Calculated properties

According to DFT (PBEsol), SiC (P3m1, No. 156) has a unit cell dimension a of 3.080 Å, a lattice constant c of 12.60 Å, a D_calc of 3.216 g/cc, a mean nearest-neighbour (NN) spacing of 1.886 Å, a shortest bond length from C to its first coordination sphere of 1.885 Å and a largest C–ligand distance in the first coordination shell of 1.895 Å. In the lab, SiC (moissanite (hexagonal), P63mc) shows a density of 3.2 g/cm³. According to DFT (PBEsol), B2AlP3 (P3m1, No. 156) has a formation energy per atom of -0.2 eV atom⁻¹. At the GW (G₀W₀@PBE) level, B3 AlSb (uniaxially strained by -3% along [001]) shows a theoretical energy gap of 1.4 eV. Measurements on unstrained AlSb (F-43m) find a band gap of 1.68 eV (27 K). At the DFT (PBEsol) level, Hf2CrCN2 (I4/mmm, No. 139) (cell parameters taken from Hf2TiCN2) shows a ⟨ρλ⟩ (orientational average) of 12.43 10⁻¹⁶ Ω m², a basal-plane ρλ of 10.05 10⁻¹⁶ Ω m² and a ρ_0 × λ (∥ c) of 23.59 10⁻¹⁶ Ω m². At the DFT (PBEsol) level, LiInAuSn (F-43m, No. 216) (remark: doubtful) shows an average Fermi velocity of 8.751 10⁵ m/s. At the DFT (PBE) level, HInO2 (Pmn2_1, No. 31) (-1.2% (001) biaxial strain) (remark: without LO-TO splitting) shows a highest optical phonon frequency at Γ of 2306 cm⁻¹. According to DFT-LDA, Au5Zn (R32, No. 155) has a theoretical energy gap of 0.0 eV. At the PET-OMat-S (machine-learned potential) level, MnSb4 (C2/m) shows an elastic-constant Debye temperature T_D of 233.5 K. At the DFT-LDA level, Ta4NbV3C4 (Pm) shows a near-Fermi-level density of states (DOS, window half-width ≈ 0.4 eV) of 0.455 states/eV per atom. At the PET-OMat-S+D3(BJ) (machine-learned potential) level, SbSeBr (Pnma, No. 62) (cell parameters taken from SbSBr) (remark: without LO-TO splitting) shows a highest optical phonon frequency at Γ of 216 cm⁻¹. According to DFT (PBE), Nb2V2WMo (C2/m) (on the lattice of Zr2V2WMo) has a near-Fermi-level density of states (DOS, window half-width ≈ 0.2 eV) of 0.524 states/eV per atom. At the MACE-MPA-0 (machine-learned potential) level, PbGeSi2N4O2 (P1, No. 1) shows a cell volume per atom of 14 A^3/atom.